Calculated properties

ordered CdTe₀.₂₅Se₀.₇₅ (Pm3̄m); HSEsol+SOC; computed Eg 0.00 eV
Zr2VCN (C2); GGA-PBEsol; computed Eg 0.00 eV
MgAg₂HfTe₄ (I4̄2m); evGW@r2SCAN; computed Eg 2.38 eV
NiPdZn₂As₂ (P4̄m2), +0.75% uniaxial strain along [100]; PBEsol+DMFT; computed Eg 0.00 eV
TaNb2Mo5 (I4/mmm), -1.5% biaxial strain in the (001) plane, other dimensions held; GGA-PBEsol; computed Eg 0.00 eV
Al₂In₂NP₃ (Cm); HSE; computed Eg 0.73 eV
NbAuAl (P6̄m2), on the lattice of HfAuAl; GAM; computed Eg 0.00 eV
ordered In₀.₇₅Al₀.₂₅P (P3m1); GGA-PBEsol; computed Eg 1.04 eV [experiment: In0.75Al0.25P (alloy, P63mc): band gap = 2.05 eV (nanostructure, 300 K, cathodoluminescence)]